Ag25Bi3O18 (P-3): calculated and measured properties

Volume
- calculated, r2SCAN+rVV10: 15.55 Å³/atom
- calculated, r2SCAN meta-GGA: 15.87 Å³/atom
- lab: 15.77 Å³/atom (diffraction)